DFT results

ordered Ba₀.₅Sr₀.₅In₂P₂ (P3̄m1) by RPBE (remark: doubtful: the gap is so narrow that the bands may be crossed or inverted) => theoretical band gap 0.12 eV
rock salt indium(III) arsenide by hybrid DFT (HSE06) => theoretical band gap 0.00 eV [experimental value: InAs (phase not stated): band gap = 0.36 eV (300 K, thermal band gap)]
ordered TaW₀.₅Mo₀.₅P₂ (Pmm2), +1% uniaxial strain along [100] by SCAN => theoretical band gap 0.00 eV
ZrTi3O8 (P-4m2) by GFN1-xTB (tight binding) => theoretical band gap 1.60 eV
palladium ditelluride (Pa3̄), at 1 GPa by DFT-PBE => theoretical band gap 0.00 eV [experimental value: PdTe2 (P-3m1) at ambient pressure: band gap = 0 eV (a metal, no gap)]
α-quartz silicon dioxide, +2% biaxial strain in the (0001) plane by GW (G₀W₀@PBE) => theoretical band gap 8.61 eV [experimental value: unstrained SiO2 (quartz, P3121): band gap = 9.0 eV (approximate)]
niobium mononitride (Fm3̄m) by DFT-PBEsol => theoretical band gap 0.00 eV [experimental value: band gap = 0 eV (a metal, no gap)]
lithium bismuthate (R3̄c) by PBEsol+D3 => theoretical band gap 0.41 eV [experimental value: LiBiO3 (Pccn): optical gap = 1.8 eV (diffuse reflectance)]